First-principles data

According to PBE+D3(BJ), InS (P63/mmc) has a theoretical density of 4.628 g/cm3, an average distance from each atom to its closest neighbor of 2.533 angstrom, a unit cell dimension a of 3.878 angstrom, a length of lattice vector c of 16.18 angstrom and a S-site bond length averaged over the 3 nearest neighbours of 2.533 angstrom. Experimentally, InS (orthorhombic, Pnnm) has a density of 5.2 g/cm³ (298 K). According to PBE, monoclinic Mg3N2O8 (P2_1/c) has a theoretical density of 2.676 g/cm3, an average distance from each atom to its closest neighbor of 1.533 angstrom, a unit cell dimension a of 4.671 angstrom, a length of lattice vector b of 8.420 angstrom, a length of lattice vector c of 8.591 angstrom and a conventional-cell β of 122.8 °. At the PBE+D3(BJ) level, trigonal ordered VS0.5Se1.5 (P3m1) shows a theoretical density of 5.669 g/cm3, an average distance from each atom to its closest neighbor of 2.430 angstrom, a unit cell dimension a of 3.263 angstrom, a length of lattice vector c of 11.78 angstrom and a V-site bond length averaged over the 6 nearest neighbours of 2.442 angstrom. According to LDA, trigonal HfGeTiO6 (P3m1) has a theoretical density of 7.756 g/cm3, an average distance from each atom to its closest neighbor of 2.015 angstrom, a unit cell dimension a of 3.435 angstrom, a length of lattice vector c of 8.275 angstrom and a Ge-site bond length averaged over the 8 nearest neighbours of 2.051 angstrom. At the PBEsol level, monoclinic Co2PtIrSi4 (Pm) shows a theoretical density of 9.949 g/cm3, an average distance from each atom to its closest neighbor of 2.294 angstrom, a unit cell dimension a of 5.328 angstrom, a length of lattice vector b of 3.222 angstrom, a length of lattice vector c of 6.003 angstrom and a conventional-cell β of 90.15 °. At the PBE level, trigonal ordered AlP0.25As0.75 (P3m1) shows a theoretical density of 3.305 g/cm3, an average distance from each atom to its closest neighbor of 2.442 angstrom, a unit cell dimension a of 4.004 angstrom, a length of lattice vector c of 13.16 angstrom and an Al-site bond length averaged over the 4 nearest neighbours of 2.457 angstrom. According to PBEsol, monoclinic Ge2HfN4 (Pm) has a theoretical density of 6.623 g/cm3, an average distance from each atom to its closest neighbor of 1.874 angstrom, a unit cell dimension a of 8.087 angstrom, a length of lattice vector b of 3.192 angstrom, a length of lattice vector c of 8.174 angstrom and a conventional-cell β of 115.5 °. According to PBE, corundum-type titanium(III) oxide (R-3c) has a theoretical density of 4.530 g/cm3, an average distance from each atom to its closest neighbor of 2.022 angstrom, a unit cell dimension a of 5.103 angstrom, a length of lattice vector c of 14.02 angstrom and a minimum distance from Ti to any other atom of 2.022 angstrom. Measurements on it find a density of 4.574 g/cm³ (corundum, 298 K, X-ray diffraction) and a = 5.149, c = 13.642 Å (corundum, 298 K). According to PBE, orthorhombic SnSi2O6 (C222) has a theoretical density of 3.018 g/cm3, an average distance from each atom to its closest neighbor of 1.661 angstrom, a unit cell dimension a of 5.239 angstrom, a length of lattice vector b of 9.621 angstrom, a length of lattice vector c of 5.913 angstrom and a Sn-site bond length averaged over the 4 nearest neighbours of 1.944 angstrom. According to PBEsol, MgAgPO4 (Cmcm) has a theoretical density of 4.858 g/cm3, an average distance from each atom to its closest neighbor of 1.722 angstrom, a unit cell dimension a of 5.354 angstrom, a length of lattice vector b of 8.685 angstrom, a length of lattice vector c of 6.679 angstrom and a Mg-site bond length averaged over the 6 nearest neighbours of 2.167 angstrom. According to PBEsol, rhombohedral Ti4Y2O9 (R3) has a theoretical density of 5.262 g/cm3, an average distance from each atom to its closest neighbor of 2.009 angstrom, a unit cell dimension a of 5.820 angstrom, a length of lattice vector c of 16.57 angstrom and a d_avg (Ti site to first-shell neighbours) of 2.140 angstrom. At the PBE level, LuGa3O6 (Cm) (remark: doubtful) shows a theoretical density of 6.261 g/cm3 and a Lu-site bond length averaged over the 4 nearest neighbours of 2.213 angstrom. According to r2SCAN, orthorhombic ordered TiIn0.25Al0.75 (Cmmm) has a theoretical density of 4.788 g/cm3, an average distance from each atom to its closest neighbor of 2.803 angstrom, a unit cell dimension a of 5.707 angstrom, a length of lattice vector b of 11.41 angstrom, a length of lattice vector c of 4.126 angstrom and an In-site bond length averaged over the 12 nearest neighbours of 2.902 angstrom. According to PBE, cubic ordered Sn0.75Si0.25C (P-43m) (+1.2% equibiaxial strain in (001)) has a theoretical density of 6.013 g/cm3, an average distance from each atom to its closest neighbor of 2.044 angstrom, a shortest bond length from Si to its first coordination sphere of 1.950 angstrom, a maximum first-shell Si–neighbour separation r_max of 1.950 angstrom and a perpendicular strain ε⊥ along the (001) normal of -1.025 %. At the r2SCAN+rVV10 level, trigonal Ge2BiInS5 (P3m1) shows a theoretical density of 5.145 g/cm3, an average distance from each atom to its closest neighbor of 2.597 angstrom, a unit cell dimension a of 3.830 angstrom, a length of lattice vector c of 31.98 angstrom and a Bi-site bond length averaged over the 6 nearest neighbours of 2.842 angstrom. At the PBEsol level, orthorhombic Pb2Cd3S4Se (Imm2) shows a theoretical density of 5.484 g/cm3, an average distance from each atom to its closest neighbor of 2.632 angstrom, a unit cell dimension a of 4.241 angstrom, a length of lattice vector b of 4.295 angstrom, a length of lattice vector c of 31.88 angstrom and a Cd-site bond length averaged over the 4 nearest neighbours of 2.559 angstrom. At the PBEsol level, orthorhombic BeCdSeTe (Amm2) shows a theoretical density of 6.125 g/cm3, an average distance from each atom to its closest neighbor of 2.510 angstrom, a unit cell dimension a of 5.075 angstrom, a length of lattice vector b of 5.341 angstrom, a length of lattice vector c of 6.560 angstrom and a Be-site bond length averaged over the 5 nearest neighbours of 2.627 angstrom. According to PBEsol, trigonal GaBNSb (P3m1) has a theoretical density of 5.987 g/cm3, an average distance from each atom to its closest neighbor of 1.856 angstrom, a unit cell dimension a of 3.447 angstrom, a length of lattice vector c of 5.832 angstrom and a Sb-site bond length averaged over the 3 nearest neighbours of 2.234 angstrom. According to PBE, rhombohedral NaLiNb2Se6 (R32) has a theoretical density of 4.829 g/cm3, an average distance from each atom to its closest neighbor of 2.585 angstrom, a unit cell dimension a of 6.934 angstrom, a length of lattice vector c of 17.09 angstrom and a d_avg (Se site to first-shell neighbours) of 2.576 angstrom. According to PBE, Zn4SbB3O10 (Cm) has a theoretical density of 4.456 g/cm3, an average distance from each atom to its closest neighbor of 1.582 angstrom, a unit cell dimension a of 7.994 angstrom, a length of lattice vector b of 16.36 angstrom, a length of lattice vector c of 3.401 angstrom and a conventional-cell β of 105.2 °. According to PBE, matlockite-type SrFCl (P4/nmm) has a theoretical density of 3.861 g/cm3, an average distance from each atom to its closest neighbor of 2.719 angstrom, a unit cell dimension a of 4.163 angstrom, a length of lattice vector c of 7.052 angstrom and a Cl-site bond length averaged over the 13 nearest neighbours of 3.311 angstrom. In experiments on it, a = 4.126, c = 6.958 Å. According to r2SCAN, rhombohedral Hf5B4N (R-3m) has a theoretical density of 11.74 g/cm3, an average distance from each atom to its closest neighbor of 2.366 angstrom, a unit cell dimension a of 3.340 angstrom, a length of lattice vector c of 41.74 angstrom and a B-site bond length averaged over the 6 nearest neighbours of 2.391 angstrom. According to PBEsol, fluorite silica has a theoretical density of 4.214 g/cm3, an average distance from each atom to its closest neighbor of 1.974 angstrom, a unit cell dimension a of 4.558 angstrom and a minimum distance from Si to any other atom of 1.974 angstrom. In the lab, SiO2 (amorphous, fused quartz glass) shows a density of 2.2 g/cm³ (293 K). At the PBEsol level, tetragonal MnCoNiAl (P4mm) shows a theoretical density of 7.191 g/cm3, an average distance from each atom to its closest neighbor of 2.456 angstrom, a unit cell dimension a of 2.880 angstrom, a length of lattice vector c of 5.554 angstrom and a Mn-site bond length averaged over the 14 nearest neighbours of 2.625 angstrom.